Computed values

- cubic CuRh<sub>2</sub>O<sub>4</sub> [#227], at a pressure of 9 GPa: PBE largest atomic spin magnetic moment 0.304 μ_B [measured: CuRh2O4 (I41/amd): ordered moment = 0.56 μB (for Cu, reduced by quantum fluctuations, at 4 K, by neutron diffraction, on a powder)]
- BaFe2V2O8 [P1]: PBE+U largest atomic spin magnetic moment 3.730 μ_B
- BaFe2P2O8 [P-1], +2.4% uniaxial strain along [010], other dimensions held: LDA+U largest atomic spin magnetic moment 3.643 μ_B [measured: unstrained BaFe2P2O8 (R-3): ordered moment = 5 μB (for Fe, powder neutron diffraction)]
- monoclinic LiCoF<sub>4</sub> [#14]: PBE+U largest atomic spin magnetic moment 3.240 μ_B [measured: ordered moment = 3.62 μB (for Co, 2 K, neutron powder diffraction)]